| Formula | Symmetry | Theory | Remark | Result | experiment |
|---|---|---|---|---|---|
| Cs2TlBiI6 | Fm-3m, no. 225 | DFT (PBE) | - | density ρ 4.501 g/cm³; mean nearest-neighbour (NN) spacing 3.407 angstrom; lattice constant a 12.86 angstrom; mean bond length between the I site and its 2 nearest neighbours 3.214 angstrom | - |
| L12 Cu3Al | - | DFT (r2SCAN) | - | density ρ 7.470 g/cm³; mean nearest-neighbour (NN) spacing 2.576 angstrom; lattice constant a 3.644 angstrom; shortest Cu nearest-neighbor distance 2.576 angstrom | - |
| CuInBr4 | P3m1 | PBE+D3(BJ) | - | density ρ 5.324 g/cm³; mean nearest-neighbour (NN) spacing 2.742 angstrom; lattice constant a 3.877 angstrom; unit-cell edge length c 11.93 angstrom; mean bond length between the Cu site and its 6 nearest neighbours 2.629 angstrom | - |
| NbMoNi6 | P-6m2, no. 187 | DFT (PBE) | - | density ρ 9.251 g/cm³; mean nearest-neighbour (NN) spacing 2.530 angstrom; lattice constant a 5.108 angstrom; unit-cell edge length c 4.297 angstrom; mean bond length between the Ni site and its 12 nearest neighbours 2.579 angstrom | - |
| cubic Li2S | - | DFT (PBE) | - | density ρ 1.647 g/cm³; mean nearest-neighbour (NN) spacing 2.469 angstrom; lattice constant a 5.701 angstrom; mean bond length between the S site and its 8 nearest neighbours 2.469 angstrom | density 1.66 g/cm³ (given as specific gravity), a = 5.71 Å (fluorite, X-ray diffraction) |
| Al3B3N5Sb | Cm | DFT (PBEsol) | - | density ρ 3.796 g/cm³; mean nearest-neighbour (NN) spacing 1.686 angstrom; lattice constant a 13.64 angstrom; b-axis lattice constant 2.973 angstrom; unit-cell edge length c 7.018 angstrom; lattice angle β of the conventional cell 110.3 ° | - |
| TiTe2 | Fd-3m, no. 227 | DFT-LDA | - | density ρ 6.584 g/cm³; mean nearest-neighbour (NN) spacing 2.724 angstrom; lattice constant a 10.69 angstrom; mean bond length between the Ti site and its 6 nearest neighbours 2.724 angstrom | TiTe2 (hexagonal, P-3m1): density 6.34 g/cm³ |
| B3Al4NAs6 | R3m, no. 160 | DFT (r2SCAN) | - | density ρ 4.177 g/cm³; mean nearest-neighbour (NN) spacing 2.105 angstrom; lattice constant a 3.617 angstrom; unit-cell edge length c 63.58 angstrom; avg. 1NN shell distance (B site) 2.092 angstrom | - |
| RhCu | R-3m, no. 166 | DFT (PBEsol) | - | density ρ 10.84 g/cm³; mean nearest-neighbour (NN) spacing 2.604 angstrom; lattice constant a 2.641 angstrom; unit-cell edge length c 12.67 angstrom; mean bond length between the Rh site and its 12 nearest neighbours 2.622 angstrom | - |
| Si-III | - | DFT (PBE) | - | density ρ 2.519 g/cm³; mean nearest-neighbour (NN) spacing 2.343 angstrom; lattice constant a 6.666 angstrom; shortest Si nearest-neighbor distance 2.343 angstrom | density 2.559 g/cm³ (Si-III (gamma), cubic, metastable, after pressure release), a = 6.64 Å (dense form, cubic) |
| PdFe | Pm-3m, no. 221 | DFT (PBEsol) | not the ground state | density ρ 9.994 g/cm³; mean nearest-neighbour (NN) spacing 2.597 angstrom; lattice constant a 2.999 angstrom; mean bond length between the Pd site and its 8 nearest neighbours 2.597 angstrom | - |
| MgCu2TiTe4 | I-4, no. 82 | DFT (PBE) | - | density ρ 5.020 g/cm³; mean nearest-neighbour (NN) spacing 2.640 angstrom; lattice constant a 6.191 angstrom; unit-cell edge length c 12.25 angstrom; mean bond length between the Ti site and its 4 nearest neighbours 2.652 angstrom | - |
| Ba2CaMoO6 | I4/m, no. 87 | DFT-LDA | - | density ρ 5.979 g/cm³; mean nearest-neighbour (NN) spacing 2.106 angstrom; lattice constant a 5.811 angstrom; unit-cell edge length c 8.335 angstrom; mean bond length between the Mo site and its 6 nearest neighbours 1.911 angstrom | a = 5.901, c = 8.393 Å (tetragonal tilted double perovskite (a0a0c-), 10 K, TOF neutron powder diffraction) |
| Zr2HfO6 | I4/mmm, no. 139 | DFT (r2SCAN) | - | density ρ 7.752 g/cm³; mean nearest-neighbour (NN) spacing 2.193 angstrom; lattice constant a 3.586 angstrom; unit-cell edge length c 15.22 angstrom; mean bond length between the Hf site and its 8 nearest neighbours 2.187 angstrom | - |
| Hg3S2Te | P3m1 | DFT (PBE) | - | density ρ 7.312 g/cm³; mean nearest-neighbour (NN) spacing 2.629 angstrom; lattice constant a 4.386 angstrom; unit-cell edge length c 10.81 angstrom; mean bond length between the Hg site and its 4 nearest neighbours 2.697 angstrom | - |
| ZrWO4 | Pc | DFT (PBE) | - | density ρ 8.306 g/cm³; mean nearest-neighbour (NN) spacing 2.060 angstrom; lattice constant a 5.091 angstrom; b-axis lattice constant 5.074 angstrom; unit-cell edge length c 5.373 angstrom; lattice angle β of the conventional cell 102.4 ° | - |